Simulation summary

fluorite-type lanthanum dihydride, (111) facet, 9.7 Å thick
functional: WC
calculated band gap: 0.00 eV
measured: bulk LaH2 (Fm-3m): band gap = 0 eV (a metal, no gap)

MgPd, (110)-oriented film, approx. thickness 9 Å, In instead of the outermost Mg
functional: GGA-PBE
calculated band gap: 0.00 eV

ZnCd2Hg3S3Te3 (Cm), (010) facet, 6.5 Å thick
functional: HSE
calculated band gap: 1.80 eV

Cs4AgAu3O4 (Fmm2)
functional: GGA-PBE
calculated band gap: 1.34 eV

Al2O3 (aluminum oxide) (Pnnm)
functional: HSE06@PBE
calculated band gap: 5.14 eV
measured: Al2O3 (α, R-3c): band gap = 8.7 eV (single crystal)

CoSi2 (cobalt disilicide), (110)-oriented film, thickness: approx. 8 Å
functional: GGA-PBE
calculated band gap: 0.00 eV

HfSnGeSiO8 (Imm2)
functional: GGA-PBE
calculated band gap: 2.05 eV

1T-HfSe2 (P-3m1), sheet, 5 layers
functional: HSE06@PBE
calculated band gap: 1.13 eV
measured: HfSe2 (P-3m1): band gap = 1.13 eV (n-type)